Simulation summary

Compound; Symmetry; lab value; Method; Volume [Å³ per atom]
WC-type MoP; -; volume 14.35 Å³/atom (diffraction); DFT (PBE); 14.5
Ag2V2F15; P2/m; -; r2SCAN+U; 19.3
BaC6CdN6Sr; P1; -; r2SCAN meta-GGA; 20.6
ordered Zr3Cd0.5Zn0.5; P4/mmm; -; DFT (PBEsol); 21.0
B16Sc7Zr6; R-3m; -; r2SCAN meta-GGA; 12.6
CsHf2Se6; Immm; -; r2SCAN+rVV10; 26.0
NiPZr2; P21/m; -; r2SCAN meta-GGA; 17.7
B4CeOs4; P42/nmc; -; DFT (PBE); 12.1